Relaxed structures from a DFT study of Cl on Te's site in ZnTe (F-43m)

They can include metastable forms and reference structures, such as a clean host or a free molecule. Learned potentials proposed many of the starting structures, and made any amorphous part.

A periodic cell (ClTe26Zn27, charge +1), relaxed in r2SCAN+rVV10:
54
Lattice="9.1221 0 -9.1221 0 9.1221 -9.1221 9.1221 9.1221 0" pbc="T T T"
Cl 10.65 10.558 -16.749
Te 13.695 13.668 -16.708
Te 16.746 16.718 -16.718
Te 10.63 7.594 -13.707
Te 7.605 10.604 -13.692
Te 13.683 10.646 -13.701
Te 10.678 13.671 -13.685
Te 16.733 13.673 -13.692
Te 13.695 16.709 -13.691
Zn 6.094 6.079 -12.172
Zn 9.141 9.118 -12.154
Zn 12.173 12.149 -12.149
Te 10.626 4.545 -10.659
Te 7.608 7.59 -10.654
Te 4.567 10.604 -10.653
Te 7.611 13.666 -10.65
Te 13.695 13.674 -10.655
Te 13.685 7.592 -10.647
Te 10.65 10.629 -10.645
Te 16.741 10.642 -10.643
Te 10.667 16.717 -10.64
Zn 9.136 6.095 -9.13
Zn 6.109 9.118 -9.123
Zn 12.166 9.118 -9.127
Zn 15.19 12.145 -9.134
Zn 9.13 12.156 -9.13
Zn 12.165 15.174 -9.128
Te 7.601 4.549 -7.641
Te 4.556 7.594 -7.634
Te 10.649 7.593 -7.611
Te 7.616 10.628 -7.611
Te 13.683 10.628 -7.614
Te 10.652 13.657 -7.612
Zn 6.082 6.082 -6.084
Zn 12.169 6.097 -6.094
Zn 3.086 9.072 -6.057
Zn 9.133 9.119 -6.092
Zn 15.193 9.115 -6.103
Zn 6.112 12.15 -6.089
Zn 12.175 12.156 -6.089
Zn 9.137 15.174 -6.1
Zn 9.025 3.135 -5.988
Te 4.567 4.545 -4.573
Te 7.613 7.59 -4.577
Te 10.652 10.628 -4.58
Zn 3.059 6.082 -3.055
Zn 12.162 9.115 -3.07
Zn 9.131 12.145 -3.072
Zn 6.088 3.039 -3.048
Zn 9.119 6.083 -3.042
Zn 6.091 9.1 -3.05
Zn 3.136 3.118 -0.098
Zn 6.096 6.082 -0.018
Zn 9.11 9.087 -0.033
